DFT results

Calculations on BaBeCaSb₂ in Cmc2₁ (+1.6% (100) biaxial strain) with PET-OMat-S (machine-learned potential) yield a volume of 31 Å³/atom.
Calculations on CoGa₃Ni₂ in P4/mmm (at a pressure of 6 GPa) with PBEsol yield a volume of 11 Å³/atom.
Calculations on W3Al5 in Pmmm with r2SCAN yield a volume of 15 Å³/atom.
Calculations on Ca2Y6Ga3Si in I4mm with HSE06 yield a volume of 28 Å³/atom.
With SevenNet-l3i5 (machine-learned potential), we obtain for Ba₂O₆SnTi in Fm3̄m a volume of 14 Å³/atom.
Calculations on F₆Li₂MoNa in R3̄ (uniaxial strain ε = +1.5% along [0001]) with MACE-MPA-0 (machine-learned potential) yield a volume of 13 Å³/atom.
Calculations on ordered PbHf₀.₅Ti₀.₅O₃ in Imm2 (at a pressure of 12 GPa) with HISS+SOC yield a volume of 13 Å³/atom.
Calculations on SnSr₄Te₅ in I4/mmm (uniaxial strain ε = -1.5% along [001]) with SG4 yield a volume of 35 Å³/atom.
With r2SCAN+D3(BJ), we obtain for AsHg₂I₂ in P1̄ (at a pressure of 2 GPa) a volume of 31 Å³/atom.
Calculations on zinc aluminate spinel in Fd3̄m with rigid-ion Morse (force field) yield a volume of 9 Å³/atom. In the lab, ZnAl2O4 (Fd-3m) shows a volume of 9.44 Å³/atom (diffraction).
With SCAN+rVV10, we obtain for AsBr₅CsRb in Imm2 a volume of 37 Å³/atom.
Calculations on AuCuSi₂Sr in I4̄m2 with MS0 yield a volume of 18 Å³/atom.
Calculations on Ag₂Al₂Mg in C2/m (at a pressure of 4.5 GPa) with PBEsol yield a volume of 16 Å³/atom.
Calculations on ordered In₀.₅Al₀.₅P in Pmmn with PBEsol yield a volume of 18 Å³/atom.
With PBEsol, we obtain for hexagonal diamond Sn in P63/mmc a volume of 35 Å³/atom. Experimentally, Sn (I41/amd) has a volume of 27.05 Å³/atom (diffraction).
With LDA, we obtain for GeSi₃Sn₂ in I4̄m2 (+3% (001) biaxial strain) a volume of 26 Å³/atom.
With PBE0, we obtain for BCl₂KO₃Zn₂ in R32 (-0.75% (0001) biaxial strain) a volume of 21 Å³/atom.
With optB88-vdW, we obtain for Se₆Sn₂Ti in C2/m (-2% (001) biaxial strain) a volume of 25 Å³/atom.
Calculations on D019 Mn₃Sn with HSE06 yield a volume of 18 Å³/atom. Experiment gives it a volume of 15.77 Å³/atom (diffraction).
Calculations on Ca3AgAl3Sn2 in P-62m with PET-OMAD-S (machine-learned potential) yield a volume of 23 Å³/atom.
Calculations on Cl₆GaIn₂Na in R3̄ with optB88-vdW yield a volume of 26 Å³/atom.
Calculations on GaHf₃Zn₂ in P3̄m1 with r2SCAN+SOC yield a volume of 18 Å³/atom.
With OFR2, we obtain for CrMn2Ni in Fm-3m (remark: doubtful) a volume of 12 Å³/atom.
Calculations on ordered PbGe₀.₂₅Sn₀.₇₅ in P4̄3m with BLYP yield a volume of 42 Å³/atom.